First-principles data

BeZn2CdSe4 [P-42m] was studied in r2SCAN, where its a-axis lattice constant equals 5.687 Å, its unit-cell edge length c equals 5.597 Å, its density equals 5.211 g/cm³ and its nearest-neighbor distance averaged over all atoms equals 2.368 Å. Within HSE06, Ba2Cu2STeSe [Cm] (-1% biaxial strain in the (001) plane) is found to have an a-axis lattice constant of 12.54 Å, a lattice parameter b of 4.254 Å, a unit-cell edge length c of 7.957 Å, a density of 5.821 g/cm³, a nearest-neighbor distance averaged over all atoms of 2.628 Å and a d_min(Ba–first shell) of 3.000 Å. As measured, Sc2Si2O7 (C2/m) has a = 6.503, b = 8.498, c = 4.682 Å (structure refinement, on the paper's own axes). As measured, unstrained Sc2Si2O7 (thortveitite, C2/m) has a density of 3.3 g/cm³. Within r2SCAN, thortveitite-type scandium pyrosilicate (uniaxial strain ε = +1% along [001]) is found to have an a-axis lattice constant of 6.499 Å, a lattice parameter b of 8.465 Å, a unit-cell edge length c of 4.735 Å, a density of 3.375 g/cm³, a nearest-neighbor distance averaged over all atoms of 1.709 Å and a d_min(Si–first shell) of 1.611 Å. Measurements on unstrained Ni3Ge (ordered Cu3Au type, Pm-3m) find a = 3.57 Å. L12 Ni3Ge [Pm-3m] (uniaxial strain ε = +0.8% along [111]) was studied in r2SCAN, where its a-axis lattice constant equals 3.537 Å, its density equals 9.332 g/cm³, its nearest-neighbor distance averaged over all atoms equals 2.493 Å, its d_min(Ge–first shell) equals 2.493 Å, its longest Ge–neighbour distance in the first coordination sphere equals 2.510 Å and its average Poisson strain equals -0.206 %. Within r2SCAN, ScIrCoGa [F-43m] is found to have an a-axis lattice constant of 6.090 Å, a density of 10.76 g/cm³ and a nearest-neighbor distance averaged over all atoms of 2.637 Å. NbWCN [Amm2] was studied in r2SCAN, where its a-axis lattice constant equals 2.934 Å, its lattice parameter b equals 5.716 Å, its unit-cell edge length c equals 10.18 Å, its density equals 11.78 g/cm³ and its nearest-neighbor distance averaged over all atoms equals 2.185 Å. Within r2SCAN, CdHgSTe [R3m] is found to have an a-axis lattice constant of 4.410 Å, a unit-cell edge length c of 43.17 Å, a density of 6.476 g/cm³, a nearest-neighbor distance averaged over all atoms of 2.646 Å, a d_min(Hg–first shell) of 2.646 Å and a longest Hg–neighbour distance in the first coordination sphere of 2.840 Å. La2InGa [P4/mmm] was studied in r2SCAN, where its a-axis lattice constant equals 3.840 Å, its unit-cell edge length c equals 7.831 Å, its density equals 6.649 g/cm³ and its nearest-neighbor distance averaged over all atoms equals 3.316 Å. Within r²SCAN+D3(BJ), gallium(III) chloride [P-1] (remark: doubtful) is found to have an a-axis lattice constant of 6.799 Å, a lattice parameter b of 6.878 Å, a unit-cell edge length c of 6.880 Å and a d_min(Ga–first shell) of 2.105 Å. Hf2ZrTiO8 [Cmm2] was studied in r2SCAN, where its a-axis lattice constant equals 6.754 Å, its lattice parameter b equals 6.776 Å, its unit-cell edge length c equals 6.336 Å, its density equals 7.147 g/cm³ and its nearest-neighbor distance averaged over all atoms equals 2.021 Å. Measurements on LiMoO2 (R-3m) at ambient pressure find a = 2.866, c = 15.474 Å (neutron powder diffraction). Within r2SCAN, layered LiMoO2 [R-3m] (at 4 GPa) is found to have an a-axis lattice constant of 2.752 Å, a unit-cell edge length c of 15.91 Å, a density of 6.438 g/cm³, a nearest-neighbor distance averaged over all atoms of 2.049 Å, a d_min(Li–first shell) of 2.029 Å and a longest Li–neighbour distance in the first coordination sphere of 2.029 Å. BaAg3Pb [Fmm2] was studied in r2SCAN, where its a-axis lattice constant equals 7.198 Å, its lattice parameter b equals 7.222 Å, its unit-cell edge length c equals 10.41 Å, its density equals 8.203 g/cm³, its nearest-neighbor distance averaged over all atoms equals 2.965 Å and its average nearest-neighbor distance around Pb (CN = 5) equals 2.837 Å. Within r2SCAN, VIr2Zn [P4/mmm] is found to have an a-axis lattice constant of 2.826 Å, a unit-cell edge length c of 6.851 Å, a density of 15.20 g/cm³, a nearest-neighbor distance averaged over all atoms of 2.613 Å, a d_min(Zn–first shell) of 2.670 Å and a longest Zn–neighbour distance in the first coordination sphere of 2.826 Å. Within r²SCAN+rVV10, Ca3Tl3SeS2Cl3 [Cm] (+2% uniaxial strain along [100]) is found to have an a-axis lattice constant of 7.201 Å, a lattice parameter b of 12.17 Å, a unit-cell edge length c of 8.114 Å, a density of 4.808 g/cm³, a nearest-neighbor distance averaged over all atoms of 2.847 Å and a d_min(Se–first shell) of 2.911 Å. Measurements on BaPbO3 (perovskite, Pm-3m) find a density of 8.3 g/cm³. Within HSE06, tetragonal BaPbO3 [I4/mcm] is found to have an a-axis lattice constant of 5.990 Å, a unit-cell edge length c of 8.651 Å, a density of 8.399 g/cm³, a nearest-neighbor distance averaged over all atoms of 2.278 Å and an average nearest-neighbor distance around Ba (CN = 8) of 2.880 Å. When unstrained Al (Fm-3m) is measured, a = 4.05 Å and the density is 2.7 g/cm³ (cast). fcc aluminium (uniaxial strain ε = -3.6% along [111]) was studied in r2SCAN (remark: doubtful: the k-mesh, or the interpolation on it, may be too coarse), where its a-axis lattice constant equals 3.969 Å, its density equals 2.870 g/cm³, its nearest-neighbor distance averaged over all atoms equals 2.765 Å, its d_min(Al–first shell) equals 2.765 Å, its longest Al–neighbour distance in the first coordination sphere equals 2.848 Å and its average Poisson strain equals 0.824 %. IrNi4 [I4/m] was studied in r2SCAN, where its a-axis lattice constant equals 5.645 Å, its unit-cell edge length c equals 3.578 Å, its density equals 12.44 g/cm³ and its nearest-neighbor distance averaged over all atoms equals 2.499 Å. Within HSE06, HfThCl8 [I-4m2] is found to have an a-axis lattice constant of 8.228 Å, a unit-cell edge length c of 7.513 Å, a density of 4.533 g/cm³ and a nearest-neighbor distance averaged over all atoms of 2.598 Å. Within r2SCAN, IrRuNi2Si2 [P4mm] is found to have an a-axis lattice constant of 3.494 Å and an average nearest-neighbor distance around Ir (CN = 13) of 2.747 Å. Within r²SCAN+D3(BJ), HfSnS2Se2 [Cm] (-3% uniaxial strain along [001]) is found to have an a-axis lattice constant of 13.66 Å, a lattice parameter b of 3.737 Å, a unit-cell edge length c of 6.322 Å, a density of 5.942 g/cm³, a nearest-neighbor distance averaged over all atoms of 2.574 Å and a d_min(Sn–first shell) of 2.604 Å. AgCu6In [P-6m2] was studied in r2SCAN, where its a-axis lattice constant equals 5.360 Å, its unit-cell edge length c equals 4.302 Å, its density equals 9.370 g/cm³ and its nearest-neighbor distance averaged over all atoms equals 2.579 Å. Al3PAsSb [Cm] (pressurized to 0.5 GPa) was studied in r2SCAN, where its a-axis lattice constant equals 13.50 Å, its lattice parameter b equals 4.071 Å, its unit-cell edge length c equals 5.755 Å, its density equals 3.581 g/cm³, its nearest-neighbor distance averaged over all atoms equals 2.434 Å and its d_min(As–first shell) equals 2.456 Å. Within r2SCAN, MgCdHg3S5 [R3m] (ε_biax = -4.5% in the (10-10) plane) is found to have an a-axis lattice constant of 4.272 Å, a unit-cell edge length c of 48.36 Å, a density of 6.176 g/cm³, a nearest-neighbor distance averaged over all atoms of 2.485 Å, a d_min(Mg–first shell) of 2.413 Å and a longest Mg–neighbour distance in the first coordination sphere of 2.495 Å. When Ca3WO6 (P21/c) is measured, a = 5.54, b = 5.79 Å (powder XRD, on the paper's own axes). Within HSE06, double perovskite tricalcium tungstate (ε_biax = +2.4% in the (100) plane) is found to have an a-axis lattice constant of 5.496 Å, a lattice parameter b of 5.947 Å, a unit-cell edge length c of 9.945 Å, a density of 5.009 g/cm³, a nearest-neighbor distance averaged over all atoms of 2.046 Å and a d_min(Ca–first shell) of 2.313 Å. ordered Zr0.25Ti0.75Au [P4mm] was studied in r2SCAN, where its a-axis lattice constant equals 4.790 Å, its unit-cell edge length c equals 6.152 Å, its density equals 12.03 g/cm³ and its nearest-neighbor distance averaged over all atoms equals 2.762 Å. Within r2SCAN, Hf4C3N [Cmmm] is found to have an a-axis lattice constant of 6.526 Å, a lattice parameter b of 9.227 Å, a unit-cell edge length c of 3.262 Å, a density of 12.92 g/cm³ and a nearest-neighbor distance averaged over all atoms of 2.302 Å. When SnAs (Fm-3m) is measured, a = 5.725 Å (rock salt). rock-salt tin monoarsenide was studied in r2SCAN, where its a-axis lattice constant equals 5.754 Å, its density equals 6.750 g/cm³, its nearest-neighbor distance averaged over all atoms equals 2.877 Å and its average nearest-neighbor distance around Sn (CN = 6) equals 2.877 Å. B3N2P [I-4m2] (pressurized to 5 GPa) was studied in r2SCAN, where its a-axis lattice constant equals 2.768 Å, its unit-cell edge length c equals 11.80 Å, its density equals 3.358 g/cm³, its nearest-neighbor distance averaged over all atoms equals 1.666 Å, its d_min(N–first shell) equals 1.626 Å and its longest N–neighbour distance in the first coordination sphere equals 1.631 Å. BeZnS2 [P3m1] (uniaxial strain ε = -2% along [1-100]) was studied in r2SCAN, where its a-axis lattice constant equals 3.572 Å, its unit-cell edge length c equals 6.009 Å, its density equals 3.417 g/cm³, its nearest-neighbor distance averaged over all atoms equals 2.159 Å, its d_min(S–first shell) equals 2.099 Å and its longest S–neighbour distance in the first coordination sphere equals 2.312 Å. LiLaNBr [R3m] was studied in PBEsol, where its a-axis lattice constant equals 3.843 Å, its unit-cell edge length c equals 19.60 Å, its density equals 4.764 g/cm³ and its nearest-neighbor distance averaged over all atoms equals 2.178 Å. Within r2SCAN, MgSc2Rh [P4mm] (pressurized to 6 GPa) is found to have an a-axis lattice constant of 3.188 Å, a unit-cell edge length c of 7.284 Å, a density of 4.869 g/cm³, a nearest-neighbor distance averaged over all atoms of 2.794 Å and an avg. 1NN shell distance (Sc site) of 3.114 Å. MgCdSSe [P3m1] (pressurized to 6 GPa) was studied in PBEsol, where its a-axis lattice constant equals 4.051 Å, its unit-cell edge length c equals 6.532 Å, its density equals 4.432 g/cm³, its nearest-neighbor distance averaged over all atoms equals 2.422 Å, its d_min(S–first shell) equals 2.374 Å and its longest S–neighbour distance in the first coordination sphere equals 2.468 Å.